HfCo6Ge6 (P6/mmm) by PBEsol → density of states within about 0.4 eV of the Fermi energy 0.697 states/eV per atom
In₃Te₄ (#166), +3% uniaxial strain along [0001] by r2SCAN+D3(BJ) → average transverse strain -0.363 %
Ca₂MgSi₂Se₇ (#113) by PBEsol (remark: doubtful) → mh* (harmonic average over directions) 0.503 m₀
C₁₀H₁₀O₄S₂ (#2), at 8 GPa by rVV10 → mh* (harmonic average over directions) 1.032 m₀
BaEr₂NiO₅ (#71) by HSE06 → largest single-site spin moment (m_max) 2.974 Bohr magnetons; vs experimental value: ordered moment 7.9 μB (for Er, 4 K, neutron powder diffraction)
Sc₂AgZn (#51), +1% biaxial strain in the (001) plane by r2SCAN → a 4.831 angstrom, lattice parameter b 3.392 angstrom, lattice parameter c 9.526 angstrom, theoretical density 5.599 g cm⁻³, mean distance to the closest neighbouring atom 2.897 angstrom, shortest bond length from Zn to its first coordination sphere 2.863 angstrom
Mg₂Sb₂O₇ (#12) by SevenNet-0 (machine-learned potential) → arithmetic mean of the Voigt and Reuss shear moduli 33.03 GPa, Hill-averaged Young's modulus 87.44 GPa, polycrystalline Poisson's ratio ν (Hill average) 0.324, longitudinal sound velocity vl (polycrystalline) 5.444 km s⁻¹, shear sound speed (polycrystalline) 2.780 km s⁻¹, θD from the mean sound velocity 382.2 K
Y₂NiAl₄Ge₂ (#139), -1.2% biaxial strain in the (110) plane by PET-OMat-S (machine-learned potential) → average volume per atom 18.2 Å³/atom
BiSbSeTe₂ (#5), at 3 GPa by r2SCAN+D3(BJ) → average volume per atom 29.3 Å³/atom
MgIrRuMnC (#47) by r2SCAN (remark: not the ground state) → density of states within about 0.2 eV of the Fermi energy 0.437 states/eV per atom, spin polarization near the Fermi level 20.20 %, arithmetic mean of the Voigt and Reuss shear moduli 90.99 GPa, Hill-averaged Young's modulus 235.8 GPa, largest single-site spin moment (m_max) 3.318 Bohr magnetons, polycrystalline Poisson's ratio ν (Hill average) 0.296
Sr₂TiPtO₆ (#87) by PBEsol (remark: doubtful) → mh* (harmonic average over directions) 1.656 m₀
ScRuCuSn (F-43m), on the lattice of ScCoCuSn by PBEsol → bulk modulus B 197 GPa
Ba₃Ga₂O₆ (#139), at 10 GPa by WC → calculated Eg^dir 1.658 eV
La₂Ir₃CuIn₄ (#115) by optPBE-vdW → average volume per atom 22.6 Å³/atom
CsPtF6 (R-3m) by PBEsol → density of states within about 0.2 eV of the Fermi energy 1.654 states/eV per atom, arithmetic mean of the Voigt and Reuss shear moduli 5.23 GPa, Hill-averaged Young's modulus 14.12 GPa, C11 29.39 GPa, C12 12.98 GPa, C13 6.50 GPa
Li2BeSnSe4 (I-4), at 1 GPa by PBEsol → me* 0.29 m₀